{"compound": "strontium orthostannate", "space_group": "No. 64", "system": "vanadium incorporated on the strontium sublattice, 8.33% V-doped", "method": "DD-PBE0", "remark": "doubtful", "calculated width of the largest electronic gap close to E_F [eV]": 3.139, "lab value": "undoped Sr2SnO4 (Cmce): optical gap = 4.6 eV (roughly, at an unstated temperature, by optical absorption)"}
{"compound": "YSc3In3N7", "space_group": "Cm", "method": "PBEsol", "calculated width of the largest electronic gap close to E_F [eV]": 1.350, "calculated energy gap between occupied and unoccupied states [eV]": 1.350}